Calculated properties

Within rVV10, C12H8N2O4 (P-1) (at 4 GPa) is found to have a V/N of 8.1 Å³/atom. As measured, C12H8N2O4 (P-1) at ambient pressure has a volume of 9.78 Å³/atom (298 K, diffraction).

Within r2SCAN+D3(BJ), C6H9N5Pd (P-1) is found to have a maximum first-shell bond length around hydrogen of 1.092 Å.

C13H11Br2N2Sb (Cm) (+1.6% biaxial strain in the (001) plane) was studied in r²SCAN (remark: doubtful), where its electron effective mass equals 3.76 m0.

Within PBEsol, Fe6In2N (P4/mmm) is found to have a V/N of 11.9 Å³/atom.